Simulation summary

InBP2 (R3m, No. 160) by LDA => volume 17.6 Å³/atom
germanium monoselenide (GeSe), sheet by PBE => electron affinity 3.39 eV
lanthanum silver oxysulfide (LaAgOS) (P3m1, No. 156), -1.6% (0001) biaxial strain by PBE => strain normal to the (0001) plane 0.509 %
NbWS4 (Cm, No. 8), -1.2% (100) biaxial strain by PBE+D3(BJ) => lattice constant a 11.95 Å, lattice constant b 3.191 Å, lattice constant c 5.542 Å, density 6.442 g/cm³, mean distance to the nearest neighbour 2.411 Å, shortest distance from S to its first shell of neighbours 2.402 Å
SnPtS2Se2, sheet, uniaxial strain of +2% in the sheet plane, transverse to the shortest primitive vector, no Poisson relaxation by PBE0@PBE => computed band gap 2.32 eV
antimony(III) sulfide (Sb2S3), sheet, εxx = +4.8%, other strain components zero, x ∥ shortest lattice vector by LDA => electron affinity 5.59 eV
ferroelectric LiTaO3 (R3c) by LDA (remark: doubtful: the k-points may have missed a band edge, or a crossing of bands) => hole mass (harmonic mean over directions) 1.783 m_e
Mo4S4SeTe3 (Pm), +0.5% biaxial strain in the (001) plane by PET-OMat-S+D3(BJ) (machine-learned potential) => energy relative to the unstrained cell 0.673 meV/atom, mean in-plane stress, positive in tension 1.016 GPa
TiTaC2 (R-3m), -0.5% biaxial strain in the (0001) plane by PBEsol => lattice constant a 3.081 Å, lattice constant c 15.17 Å, density 10.10 g/cm³, mean distance to the nearest neighbour 2.175 Å, shortest distance from Ti to its first shell of neighbours 2.168 Å, longest distance from Ti to its first shell of neighbours 2.168 Å
zincblende aluminium arsenide by GW (G0W0 from PBE) => computed band gap 2.06 eV [lab value: band gap = 2.2 eV (zinc blende, 300 K)]
Pd2CuSn (P2_1/m, No. 11), same cell size and shape as Ag2CuSn by PBEsol => density of states within about 0.2 eV of the Fermi level 0.408 states/eV per atom
RuNiGe2 (P2_1, No. 4), -2.4% (010) biaxial strain by PBEsol => energy relative to the unstrained cell 13.19 meV/atom, mean in-plane stress, positive in tension -6.412 GPa
zirconium(IV) selenide (ZrSe2) (P-3m1, No. 164) by PBE+D3(BJ) (remark: without LO-TO splitting) => highest zone-center phonon 250 cm-1
Ca2BeF6 (Immm, No. 71) by PBEsol => electron effective mass 0.60 m_e
Zr3HfO8 (P4/mmm, No. 123) by LDA => electron effective mass 0.76 m_e
Ga3P2As (P3m1, No. 156) by LDA => lowest optical phonon at the zone centre (negative if imaginary) 61.82 cm⁻¹
gamma-Ca2SiO4 (Pnma), -3% biaxial strain in the (001) plane by r2SCAN => hole mass (harmonic mean over directions) 3.443 m_e, energy relative to the unstrained cell 14.17 meV/atom, mean in-plane stress, positive in tension -5.394 GPa
Al3PAs2 (I-4m2, No. 119), ε_[100] = +1.5%, uniaxial by LDA (remark: without LO-TO splitting) => highest zone-center phonon 423 cm-1
Cs2SnPbCl6 (P4/mmm, No. 123), +2% (001) biaxial strain by PBEsol => strain normal to the (001) plane -0.562 %
Zr2AgC (P6_3/mmc, No. 194), ε_biax = +1% in the (0001) plane, all other strains zero by LDA => density of states within about 0.2 eV of the Fermi level 0.854 states/eV per atom
fcc nickel by PBE => density of states within about 0.2 eV of the Fermi level 1.694 states/eV per atom, mean Fermi velocity 2.759 10⁵ m/s, spin polarisation near the Fermi level -79.48 %, shear modulus (Hill average) 93.30 GPa, Young's modulus (Hill average) 241.8 GPa, elastic constant C11 274.4 GPa [lab value: shear modulus = 85.8 GPa, Young's modulus = 207 GPa (bulk), C11 = 246.5 GPa (fcc)]
Sn3S2Se4, sheet, -0.8% biaxial strain in its plane by PBEsol+SOC (remark: doubtful) => ionization potential 5.81 eV
ramsdellite TiO2 (Pnma) by PBE => hole mass (harmonic mean over directions) 1.979 m_e [lab value: TiO2 (anatase, I41/amd): hole mass = 0.8 m_e (298 K)]
Co2Ni2Cu (R3m, No. 160), ε_biax = +1.5% in the (0001) plane, all other strains zero by EAM (force field) => energy relative to the unstrained cell 5.838 meV/atom, mean in-plane stress, positive in tension 5.321 GPa